Simulation summary

Q: What does DFT-PBE give for ZrTiN₂ (space group No. 123) ([001] axis strained uniaxially by +0.5%) (remark: without LO-TO splitting)?
A: The highest zone-center phonon frequency is 551 cm⁻¹.

Q: What does SevenNet-l3i5 (machine-learned potential) give for Pb₂SnZrO₆ (space group No. 123) (remark: without LO-TO splitting)?
A: The highest zone-center phonon frequency is 760 cm⁻¹.

In the lab, KZnF3 (Pm-3m) shows a highest zone-centre phonon of 408 cm⁻¹ (at room temperature, by infrared reflectivity, on a single crystal).
Task: estimate the DFT-PBE result for cubic perovskite potassium zinc trifluoride (space group No. 221) (remark: without LO-TO splitting).
Answer: highest zone-center phonon frequency 376 cm⁻¹

Task: estimate the PET-OMat-S (machine-learned potential) result for Eu₆CdIn (space group No. 187) (remark: without LO-TO splitting).
Answer: highest zone-center phonon frequency 96 cm⁻¹